Calculated properties

| crystal | symmetry | system | theory | remark | result | experiment |
|---|---|---|---|---|---|---|
| GaNi₂Al | Fm-3m | - | WC | - | formation energy from the elements -0.53 eV per atom | - |
| In₅PAs₄ | Cm | -4.5% biaxial strain in the (001) plane, other dimensions held | HSEsol | - | theoretical Eg^dir 0.860 eV | - |
| ZrPtSi₂ | Pmma | - | PET-OMat-S (machine-learned potential) | - | volume 16.6 A^3/atom | - |
| GeSi7 | R3m | - | PET-OMat-S (machine-learned potential) | - | volume 20.8 A^3/atom | - |
| Ti₂VTa₂C₅ | R-3m | -1.5% biaxial strain in the (0001) plane | PBE | - | theoretical electronic band gap 0.00 eV | - |
| KZnLaH₆ | P3m1 | - | PBEsol | doubtful | unit cell dimension c 4.189 Å | - |
| Cs₂ZnSeSO₆ | R-3m | -0.5% biaxial strain in the (0001) plane | LDA | - | volume 15.7 A^3/atom | - |
| Ga2Al2AsP3 | Fmm2 | - | HSE06@PBE | - | theoretical electronic band gap 2.16 eV | - |
| NbMo₂ | P-3m1 | +3.6% biaxial strain in the (0001) plane | r²SCAN | - | DOS near EF (about ±0.2 eV) 0.542 states/eV per atom; average Fermi velocity 7.475 10⁵ m/s; ΔE vs. the undeformed cell 38.34 meV atom⁻¹; mean in-plane stress (negative in compression) 10.50 GPa | - |
| Ga₂CO | P-6m2 | - | SevenNet-l3i5 (machine-learned potential) | - | incompressibility 166 GPa | - |
| RuO₄ | C2/c | at 6 GPa | r²SCAN+rVV10 | - | theoretical Eg^dir 2.432 eV | - |
| CuHFCl | R3m | +2% biaxial strain in the (0001) plane | LDA | - | electron band mass 0.34 mₑ | - |
| Ni₃In₃Sn₂ | Pm | - | WC | - | DOS near EF (about ±0.2 eV) 0.442 states/eV per atom | - |
| rutile-type VF₂ | - | +1% biaxial strain in the (001) plane, other dimensions held | MACE-MPA-0 (machine-learned potential) | without LO-TO splitting | top zone-centre optical mode 415 cm⁻¹ | - |
| Mo₂STe₃ | P3m1 | +2% biaxial strain in the (0001) plane | rev-vdW-DF2 | - | volume 23.9 A^3/atom | - |
| Mn | I4/mmm | at 6 GPa | PBEsol | - | DOS near EF (about ±0.2 eV) 1.410 states/eV per atom; average Fermi velocity 4.226 10⁵ m/s | - |
| Li₃Ni₃AgO₈ | R-3m | at 15 GPa | LDA (VWN) | - | theoretical electronic band gap 0.00 eV | - |
| MgCdZn₂O₄ | Pm | +1.6% biaxial strain in the (001) plane | PBE | - | longest Zn bond length in the first coordination shell 2.046 Å; strain perpendicular to the (001) plane -1.706 % | - |
| LaNbO4 | P-4m2 | - | LDA | doubtful | electron band mass 0.65 mₑ | - |
| BiTaO₄ | Cmmm | - | PBEsol | - | volume 14.1 A^3/atom | BiTaO4 (Pnna): volume 13.72 Å³/atom (diffraction) |
| BaZn₂V₂O₈ | P-3m1 | - | PBE+U | - | largest local spin magnetic moment μ_spin 0.000 Bohr magnetons | - |
| ZnSc₂GeO₆ | I4/m | - | r²SCAN+rVV10 | - | theoretical electronic band gap 2.15 eV | - |
| Y₄GaSb | R-3m | - | LDA | - | formation energy from the elements -0.54 eV per atom | - |
| Co₂NiIn | I4/mmm | +1.2% biaxial strain in the (001) plane | PBE | - | DOS near EF (about ±0.2 eV) 1.319 states/eV per atom; average Fermi velocity 2.215 10⁵ m/s; DOS spin polarization near EF -73.62 %; largest local spin magnetic moment μ_spin 1.426 Bohr magnetons; ΔE vs. the undeformed cell 1.998 meV atom⁻¹; mean in-plane stress (negative in compression) 1.911 GPa | - |
| MgHg3ZnTe5 | Imm2 | -1.5% biaxial strain in the (100) plane | PET-OMAD-S (machine-learned potential) | - | ΔE vs. the undeformed cell 2.898 meV atom⁻¹; mean in-plane stress (negative in compression) -0.941 GPa | - |
| SnZrS2Te2 | - | sheet, +1.5% biaxial strain in its plane | rev-vdW-DF2 | doubtful | work function 4.63 eV | - |
| fluorite-type Al₂Au | - | - | PBE | - | lowest zone-center optical phonon frequency (negative if imaginary) 219.0 cm⁻¹ | - |
| CdPtH₆ | R-3 | at 1.5 GPa | PBEsol | - | electron band mass 0.38 mₑ | - |
| Zn2SbBr | R-3m | - | r²SCAN | - | volume 23.6 A^3/atom | - |
| GeAs₂S₂Te₂ | Imm2 | on the lattice of GeSb2S2Te2 | PBE | - | mean nearest-neighbor separation 2.443 Å; average nearest-neighbor distance at the 6-coordinate As site 2.944 Å | - |
| CdTiBi₂ | R-3m | - | PET-OMat-S (machine-learned potential) | - | lowest zone-center optical phonon frequency (negative if imaginary) 32.81 cm⁻¹ | - |
| In₄HfZrSi₂O₁₄ | Cm | - | SevenNet-l3i5 (machine-learned potential) | without LO-TO splitting | top zone-centre optical mode 990 cm⁻¹ | - |